Calculated properties

1. rhombohedral Ba2MgB6O12 [R-3, No. 148]: r2SCAN+rVV10 volume per atom 11.2 Å³/atom; vs experiment: volume 11.57 Å³/atom (293 K, diffraction)
2. tetragonal KCuZnS2 [I-4m2, No. 119]: r2SCAN volume per atom 19.9 Å³/atom
3. hexagonal Ni4SiP [P-6, No. 174]: r2SCAN volume per atom 10.9 Å³/atom
4. cubic Pr6Pd13Cd4 [Im-3m, No. 229]: r2SCAN volume per atom 20.7 Å³/atom